Calculated properties

## MgCd2ZnO4 in P3m1, -1.5% biaxial strain in the (11-20) plane, other dimensions held
HSE06@PBE results
theoretical lowest direct band-gap energy E_dir: 1.794 eV

## trigonal Te2MoO9 in P-3m1, pressure: 5 GPa
HSE06@PBE results
theoretical lowest direct band-gap energy E_dir: 2.402 eV

## orthorhombic ZnPbS2 in Pmmn
DFT-LDA results
theoretical lowest direct band-gap energy E_dir: 1.086 eV

## ScAlN2 in P3m1
HSEsol results
theoretical lowest direct band-gap energy E_dir: 4.547 eV

## trigonal Sc2AlN3 in P-3m1, keeping the Sc2GaN3 lattice
HSEsol results
theoretical lowest direct band-gap energy E_dir: 3.020 eV

## monoclinic Y3Sc2AlN6 in Cm
GGA-PBE results
theoretical lowest direct band-gap energy E_dir: 0.518 eV

## hexagonal LiBaBi in P-62m
HSE06@PBE results
theoretical lowest direct band-gap energy E_dir: 1.037 eV

## monoclinic ordered In0.5Ga0.5P0.5As0.5 in Cm
HSE06@PBE results
theoretical lowest direct band-gap energy E_dir: 0.835 eV

## cubic perovskite CsHgF3, -1.2% biaxial strain parallel to (001)
GGA-PBE results
theoretical lowest direct band-gap energy E_dir: 2.811 eV

## Pb2SnI6 in P-3m1, -1.5% biaxial strain in the (0001) plane
HSE06@PBE results
theoretical lowest direct band-gap energy E_dir: 2.524 eV

## tetragonal AsF5 in I4/m, +1% biaxial strain parallel to (001)
GW (G0W0@PBE) results
theoretical lowest direct band-gap energy E_dir: 7.905 eV

## tetragonal ordered Si0.5Ge0.5O2 in P-4m2, keeping the TiGeO4 lattice
GGA-PBE results
theoretical lowest direct band-gap energy E_dir: 1.416 eV

## rhombohedral CdSnO3 in R32, -3% biaxial strain parallel to (0001)
HSE results
theoretical lowest direct band-gap energy E_dir: 2.207 eV
measured: unstrained CdSnO3 (Pnma): band gap = 3.0 eV (powder)

## rhombohedral ordered Sn0.25Si0.75 in R3
GGA-PBEsol results
theoretical lowest direct band-gap energy E_dir: 0.338 eV

## ScGe2SbTe5 in P3m1
rev-vdW-DF2 results
theoretical lowest direct band-gap energy E_dir: 0.421 eV

## α-Hg2MoO4, uniaxially strained by +1.6% along [001]
HSE06@PBE results
theoretical lowest direct band-gap energy E_dir: 2.698 eV